Q: What does PBE give for Ru<sub>5</sub>Pt<sub>3</sub> (space group Pmm2)?
A: The lowest ω<sub>opt</sub>(Γ) (< 0 if imaginary) is 69.43 cm⁻¹.

Q: What does PET-OMat-S (machine-learned potential) give for Fe<sub>7</sub>CoPtNi<sub>5</sub> (space group P4mm)?
A: The lowest ω<sub>opt</sub>(Γ) (< 0 if imaginary) is 44.69 cm⁻¹.

Q: What does PET-OMat-S (machine-learned potential) give for ordered HgS<sub>0.6</sub>Se<sub>0.4</sub> (space group Cm)?
A: The Voigt–Reuss–Hill shear modulus is 15.67 GPa and the VRH Young's modulus is 42.15 GPa.

Task: estimate the r2SCAN result for TiVO<sub>4</sub> (space group Pmn2<sub>1</sub>) (under biaxial strain of +1.5% in the (001) plane).
Answer: magnetic moment per atom 0.17 μ_B/atom

Task: estimate the PBEsol result for Ga<sub>2</sub>AlInAsBi<sub>3</sub> (space group Cm).
Answer: d<sub>min</sub>(Al–first shell) 2.567 Å and maximum distance from Al to its first-shell neighbors 2.836 Å

Q: What does PBE give for In<sub>3</sub>N<sub>2</sub>As (space group P3m1)?
A: The unit-cell parameter a is 3.776 Å, the c is 9.694 Å, the crystallographic density D<sub>x</sub> is 6.206 g cm⁻³ and the mean distance to the closest neighbouring atom is 2.264 Å.

Q: What does revTPSS give for rock-salt ZrN (space group Fm-3m)?
A: The V/N is 12.0 Å^3/atom.
When it is measured, the volume is 11.99 Å³/atom (diffraction).

Q: What does rigid-ion Morse (force field) give for α-quartz SiO<sub>2</sub> (space group P3<sub>1</sub>21) (under biaxial strain of -0.75% in the (0001) plane)?
A: The V/N is 12.5 Å^3/atom.
Experiment gives unstrained SiO2 (P3121) a volume of 12.58 Å³/atom (diffraction).

Task: estimate the PBE0@PBE result for Cs2HfI6 (space group Fm-3m) (+3% biaxial strain in the (110) plane).
Answer: calculated electronic band gap 3.96 eV

Task: estimate the PBE result for CaOsO<sub>3</sub> (space group I4/mcm) (uniaxial [110] strain of +2.25%).
Answer: unit-cell parameter a 5.659 Å, c 7.611 Å, crystallographic density D<sub>x</sub> 7.588 g cm⁻³, mean distance to the closest neighbouring atom 2.069 Å, d<sub>min</sub>(Ca–first shell) 2.378 Å and maximum distance from Ca to its first-shell neighbors 2.378 Å

Task: estimate the PET-OMat-S (machine-learned potential) result for ScCr<sub>2</sub> (space group P6<sub>3</sub>/mmc).
Answer: second-order elastic constant C<sub>44</sub> 17.72 GPa, Hill-averaged Poisson ratio 0.393, polycrystalline longitudinal elastic wave velocity v<sub>l</sub> 5.547 km/s, polycrystalline shear wave velocity 2.333 km/s and Debye temperature Θ<sub>D</sub> from the average sound velocity 319.6 K

Q: What does PBEsol give for AuCu<sub>7</sub>O<sub>4</sub> (space group P2/m)?
A: The formation energy is -0.35 eV per atom.

Task: estimate the SevenNet-l3i5 (machine-learned potential) result for ordered Ta<sub>0.4</sub>Nb<sub>0.6</sub>N (space group P-6m2).
Answer: second-order elastic constant C<sub>44</sub> 179.7 GPa

Task: estimate the PBEsol result for TaRuIrCo (space group Pmmm).
Answer: crystallographic density D<sub>x</sub> 16.29 g cm⁻³, mean distance to the closest neighbouring atom 2.664 Å, unit-cell parameter a 3.762 Å, b lattice parameter 3.775 Å, c 3.828 Å and ⟨d<sub>NN</sub>⟩ (Ta site, 12-fold coordination) 2.679 Å

Task: estimate the SevenNet-l3i5 (machine-learned potential) result for Zr<sub>3</sub>CN<sub>2</sub> (space group C2/m) (uniaxial [100] strain of +3%).
Answer: E<sub>strain</sub> 10.22 meV atom⁻¹ and uniaxial stress (tension positive) 8.513 GPa

Task: estimate the MACE-MPA-0 (machine-learned potential) result for HfMo2N3 (space group P-3m1).
Answer: Voigt–Reuss–Hill shear modulus 141.8 GPa, VRH Young's modulus 368.6 GPa, second-order elastic constant C<sub>11</sub> 459.2 GPa, second-order elastic constant C<sub>12</sub> 198.9 GPa, second-order elastic constant C<sub>13</sub> 218.0 GPa and second-order elastic constant C<sub>33</sub> 594.5 GPa

Task: estimate the MACE-MPA-0+D3(BJ) (machine-learned potential) result for Ti<sub>5</sub>SiN<sub>8</sub> (space group R-3m) (P = 10 GPa).
Answer: V/N 9.9 Å^3/atom

Q: What does SevenNet-0 (machine-learned potential) give for NaTl<sub>2</sub>Bi (space group Fm-3m)?
A: The V/N is 31.6 Å^3/atom.

Q: What does AM05+U give for Mg<sub>2</sub>ZnO<sub>3</sub> (space group P-3m1) (uniaxial [0001] strain of +1.6%)?
A: The total (electronic + ionic) dielectric constant is 14.1.

Task: estimate the MACE-MPA-0 (machine-learned potential) result for Ti<sub>3</sub>Co<sub>3</sub>GeSi<sub>2</sub> (space group P-6).
Answer: lowest ω<sub>opt</sub>(Γ) (< 0 if imaginary) 96.62 cm⁻¹

Task: estimate the PET-OMat-S+D3(BJ) (machine-learned potential) result for a sheet of W2MoS6 (-1% biaxial strain in its plane).
Answer: E<sub>strain</sub> 3.018 meV atom⁻¹ and mean in-plane stress (σ<sub>xx</sub> + σ<sub>yy</sub>)/2 (negative in compression) -1.711 N/m

Task: estimate the PW91 result for CsCl-type RuSi (P = 6 GPa) (remark: doubtful).
Answer: DOS near E<sub>F</sub> (about ±0.2 eV) 0.113 states/eV per atom

Task: estimate the PET-OMat-S (machine-learned potential) result for WCo<sub>3</sub>Si<sub>8</sub> (space group Cmmm) (remark: without LO-TO splitting).
Answer: top zone-centre optical mode 372 cm⁻¹

Task: estimate the PET-OMat-S (machine-learned potential) result for FePt<sub>9</sub> (space group P-6m2).
Answer: incompressibility 228 GPa